| Formula | Symmetry | Case | Functional | Remark | Result | measured |
|---|---|---|---|---|---|---|
| TaMo₄ | I4/mmm | - | DFT (r2SCAN) | - | net magnetic moment μ 0.00 μB per atom | - |
| Al₂BiAs | I-42d | temperature: 300, mass of: Bi, mass: 121.8 | Boltzmann equation in r2SCAN+rVV10, with Bi's mass set to 121.8 | - | average lattice thermal conductivity at room temperature (BTE, r2SCAN) with the atomic mass of one element changed 27.84 W/m-K; phonon thermal conductivity κ_ph in the highest-κ direction at room temperature, from the Boltzmann equation with r2SCAN and a modified mass for one element 29.11 W/m-K; r2SCAN BTE phonon thermal conductivity κ_ph in the direction of poorest heat conduction at room temperature, with one element assigned a different mass 25.30 W/m-K; ratio of κ_ph along the most conductive direction to that along the least conductive at room temperature with one element assigned a different mass (Boltzmann transport, r²SCAN meta-GGA) 1.15; orientationally averaged lattice thermal conductivity κ_l at room temperature with monoisotopic elements and mass substitution on one species (Peierls–Boltzmann equation, r2SCAN) 27.84 W/m-K; average frequency-normalised phonon broadening at room temperature from Boltzmann transport in r2SCAN with a modified mass for one element 0.32 % | - |
| TlTaSe₃ | Pnma | - | HSE06+D3 | - | computed band-gap energy 0.48 eV | - |
| calcite-type GaBO₃ | - | - | hybrid DFT (HSE06) | - | computed E_g (direct) 6.24 eV; computed band gap including spin-orbit coupling 6.24 eV; ρ 4.98 g/cc; decomposition energy ΔE_d (compound minus competing phases) -8 meV/atom | - |
| kravtsovite (PdAg₂S) | - | - | DFT (r2SCAN) | - | computed band-gap energy 0.00 eV | - |
| MnIr₂ | Immm | - | DFT (r2SCAN) | - | ρ 17.60 g/cc; decomposition energy ΔE_d (compound minus competing phases) 95 meV/atom; cohesive energy per atom 6.06 eV/atom; total DOS at the Fermi energy 0.85 per eV per atom | - |
| alpha-cristobalite SiO₂ | P4₁2₁2 | - | r2SCAN+rVV10 | - | E_f -3.04 eV/atom | formation enthalpy = -909 kJ/mol (α-cristobalite, 298 K) |
| Zn₂GaO₂N | Cmc2₁ | temperature: 300 | derived from AMSET without the carriers' screening of phonons (r2SCAN's bands fitted to HSE06's, with spin-orbit coupling), and from the phonons' Boltzmann equation (r2SCAN) | - | dimensionless figure of merit at 600 K, optimised over electron concentration, with the phonon thermal conductivity scaled from 300 K 0.0102 | - |
| Sr₃Si₂As₄ | C2/c | - | G0W0 from r2SCAN | - | G₀W₀ onset energy for fast impact ionization by hot electrons 5.35 eV; computed G0W0 band gap used for the impact ionization rates 1.90 eV; G_0W_0 lifetime τ_e at E − E_CBM = 15 eV 0.44 fs | - |
| Ru2O5 | C2/c | (20-1) surface | DFT (r2SCAN) | - | E_surf 1.09 J m⁻² | - |
| MgBeSi₂Sb₄ | I-4 | - | perturbation theory (r2SCAN) | - | ε_∞ used in AMSET 12.1 | - |
| CsRh2As2 | I4/mmm | - | r2SCAN+rVV10 | - | ρ 6.92 g/cc; decomposition energy ΔE_d (compound minus competing phases) -138 meV/atom; cohesive energy per atom 4.43 eV/atom; total DOS at the Fermi energy 0.28 per eV per atom | - |
| NaTl₃Th₂Te₆ | C2/m | - | r2SCAN+rVV10 | - | E_f -1.03 eV/atom | - |
| CuMgVO₄ | Cmcm | - | DFT (r2SCAN) | - | ε_elec from r2SCAN 5.44 | - |
| DyNbO₄ | I4₁/amd | - | DFT (r2SCAN) | without LO-TO splitting | highest Γ-point phonon frequency 912 cm⁻¹ | - |
| Ti2FeSi2 | C2/m | - | DFT (r2SCAN) | - | ρ 4.94 g/cc; decomposition energy ΔE_d (compound minus competing phases) 60 meV/atom; cohesive energy per atom 5.32 eV/atom; total DOS at the Fermi energy 0.42 per eV per atom | - |
| ordered In₀.₇₅Al₀.₂₅N | Cm | - | r2SCAN with the gap of HSE06, with independent particles | - | imaginary refractive index k of the film at 532 nm 0.34; refractive index n of the film at 532 nm 2.53 | - |
| Ca6MnSc(BO3)6 | P-1 | - | r2SCAN+U | - | E_f -3.10 eV/atom | - |
| Ag₂CdSiTe₄ | I-4 | carriers: electrons | hybrid DFT (HSE06) | - | minimum direct CB1–CB2 splitting near the CBM (HSE06, up to 5 eV) 1.02 eV | - |
| Mg₃In₂Se₆ | R-3m | temperature: 600, bands: hse06, carriers: electrons, doping: 19 | strained cells' levels (r2SCAN, without spin-orbit coupling) | - | electron deformation potential 3.2 eV | - |
| AlSiP | P3m1 | - | hybrid DFT (HSE06) | - | net magnetic moment μ 0.00 μB per atom | - |
| Sc₃S₂ | R-3m | (01-15) face | DFT (r2SCAN) | - | E_surf 0.73 J m⁻² | - |
| NaSc₂S₃ | P6₃/mmc | - | DFT (r2SCAN) | - | V/N 19.4 Å³ per atom | - |
| Zr₂CN | R-3m | - | DFT (r2SCAN) | - | hyperbolic bandwidth 0.00 eV; chroma 15; CIELAB L* 55; a* value 15; CIELAB b* -2; lowest plasma energy E_p over electric-field directions 6.14 eV | - |
| MnP-type PdSn | - | - | r2SCAN, intrinsic part, bands filled at 300 K | - | r2SCAN spin Hall conductivity with spin polarization parallel to the spin current 43 ħ/e S/cm; spin Hall conductivity σ_SH from the r2SCAN meta-GGA 132 ħ/e S/cm | - |
| KTa₃O₈ | P2₁/c | - | DFT (r2SCAN) | - | ε_elec from r2SCAN 4.45 | - |
| RbNb₂PS₁₀ | Pc | - | HSEsol | - | optical dielectric constant 4.87; wavenumber of the lowest optical phonon at the Γ point 23 cm⁻¹; wavenumber of the highest vibrational mode at the Brillouin zone center with TO–LO splitting 659 cm⁻¹ | - |
| Mo₂SiO₈ | P2/c | - | hybrid DFT (HSE06) | - | computed E_g (direct) 4.19 eV; ρ 5.02 g/cc; decomposition energy ΔE_d (compound minus competing phases) 196 meV/atom | - |
| CaMg3(CO3)4 | R-3 | - | an optimally tuned hybrid | - | computed band-gap energy 9.27 eV | - |
| cubic KNbO₃ | - | - | B3LYP | - | E_f -2.76 eV/atom | KNbO3 (orthorhombic perovskite, Amm2): formation enthalpy = -1336 kJ/mol (powder, 298 K, oxide melt solution calorimetry with thermochemical cycle) |
| Ca₃MoO₆ | P2₁/c | (111) face | DFT (r2SCAN) | - | E_vac − E_VBM 5.68 eV | - |
| Pd₇Ga | Fm-3m | - | DFT (r2SCAN) | - | G 45 GPa; Young's modulus 125 GPa | - |